wurtzite BeSe (P63mc, no. 186), +1.5% [1-100]/[11-20] shear strain by HSE06 → calculated smallest direct gap 4.931 eV [lab value: unstrained BeSe (zincblende, F-43m): smallest direct gap 5.5 eV (direct gap at zone centre)]
ZrNbFe2 (P4/mmm) by r2SCAN → volume 16 Å³/atom
Hf3TaP (Pm-3m, no. 221) by PBEsol → Poisson's ratio (Hill average) 0.284, longitudinal speed of sound in a polycrystal 4.424 km/s, transverse speed of sound in a polycrystal 2.429 km/s, elastic Debye temperature 291.4 K
S (Cmcm, no. 63), at 8 gigapascals by vdW-DF3-opt1 → volume 18 Å³/atom [lab value: S (Fddd) at ambient pressure: volume 25.76 Å³/atom (298 K, diffraction)]
Ba2SrW2O9 (R-3m, no. 166), +2.25% [1-100]/[0001] shear strain by HSE06 → calculated band gap 4.1 eV
MnZn3Te4 (P-42m, no. 111), under biaxial strain of -0.8% in the (110) plane by HSE06 → calculated band gap 2.3 eV
ZnHfO3 (R3c, no. 161) by HSE06 → calculated band gap 5.4 eV
Al2AsSb (I-42d) by PET-MAD-S 1.6 (machine-learned potential) → formation energy -0.4 eV/atom
TiO2 (Pna21, no. 33), uniaxial strain ∥ [010]: +1% by Buckingham (force field) → volume 26 Å³/atom [lab value: unstrained TiO2 (P42/mnm): volume 10.41 Å³/atom (diffraction)]
SrScAs (P4/nmm) by r2SCAN → density of states within about 0.2 eV of the Fermi level 0.703 states/eV per atom, Drude plasma energy (mean over directions) 2.053 eV, Drude plasma energy (in the basal plane) 1.635 eV, Drude plasma energy (along c) 2.701 eV, resistivity times mean free path, ρλ (mean over directions) 35.43 10⁻¹⁶ Ω m², resistivity times mean free path, ρλ (in the basal plane) 44.12 10⁻¹⁶ Ω m²
In4GaAlAs6 (P3m1, no. 156) by MN15 → calculated band gap 1.8 eV
L12 Fe3Ga by optB86b-vdW → volume 12 Å³/atom [lab value: volume 12.45 Å³/atom (diffraction)]
Ta2WRh (Fm-3m, no. 225) by r2SCAN → density of states within about 0.2 eV of the Fermi level 0.872 states/eV per atom, mean Fermi velocity 3.782 10⁵ m/s
VSnO4 (I41md, no. 109) by r2SCAN → highest zone-centre vibration of the computed cell 794.3 cm⁻¹, largest spin moment on one atom 0.895 μB
ordered SnS0.25Se0.25Te0.5 (Pm, no. 6) by r2SCAN+rVV10 → electron effective mass 0.23 m_e
ordered PbSe0.25Te0.75 (P4/mmm, no. 123), under biaxial strain of -1.5% in the (110) plane by MACE-MPA-0 (machine-learned potential) → energy relative to the unstrained cell 5.051 meV/atom, mean in-plane stress, positive in tension -1.647 GPa
LiBa4B3N6 (Im-3m) by PBEsol (remark: without LO-TO splitting) → highest zone-center phonon 1625 cm-1
ordered In0.8Al0.2As0.8Sb0.2 (R3m, no. 160) by PET-OMat-S (machine-learned potential) → bulk modulus 47 GPa
TaV2MoS6 (R3, no. 146), at 5 gigapascals by PBEsol → density of states within about 0.2 eV of the Fermi level 0.660 states/eV per atom
SnTe (R3m) by MS0 → volume 32 Å³/atom [lab value: SnTe (Fm-3m): volume 31.55 Å³/atom (diffraction)]
KLi2SbS4 (I-42m) by HISS → calculated smallest direct gap 3.783 eV
BiGaO2S (P4mm) by SevenNet-l3i5+D3(BJ) (machine-learned potential) (remark: without LO-TO splitting) → highest zone-center phonon 500 cm-1
YMgAl (P-62m) by r2SCAN → volume 23 Å³/atom
Mo3B4 (Immm), on the lattice of Ta3B4 by PBEsol (remark: without LO-TO splitting) → highest zone-center phonon 721 cm-1
ordered Rb0.5Li0.5Br (Immm, no. 71), at 3 gigapascals by r2SCAN → lowest optical phonon at the zone centre (negative if imaginary) 46.04 cm⁻¹, mean electronic relative permittivity 2.787, long-wavelength refractive index (mean over directions) 1.669
ordered KNa0.5Li0.5ZnTe2 (C222, no. 21) by PBEsol → static dielectric constant 15
MgScZnSn (F-43m, no. 216) by r2SCAN+rVV10 → density of states within about 0.2 eV of the Fermi level 0.659 states/eV per atom, mean Fermi velocity 5.712 10⁵ m/s
ordered In0.2Ga0.8As (I-4m2, no. 119) by r2SCAN → hole mass (harmonic mean over directions) 0.099 m_e
zincblende CuI by PBEsol → lattice constant a 5.937 Å, density 6.046 g/cm³, mean distance to the nearest neighbour 2.571 Å, shortest distance from I to its first shell of neighbours 2.571 Å, longest distance from I to its first shell of neighbours 2.571 Å [lab value: a = 6.054 Å (zincblende), density 5.63 g/cm³ (marshite)]
CaBiS3 (C2/m, no. 12), cell parameters taken from CaBiSe3 by HSE06 (remark: doubtful: it relaxed to a cell whose proportions differ from the given one's by over 8%) → lowest optical phonon at the zone centre (negative if imaginary) -61.70 cm⁻¹
YTiAu2Ge2 (P3m1, no. 156) by HSE06 → calculated band gap 0.0 eV
ZnGeS3 (R-3) by HSE06 → calculated band gap 1.9 eV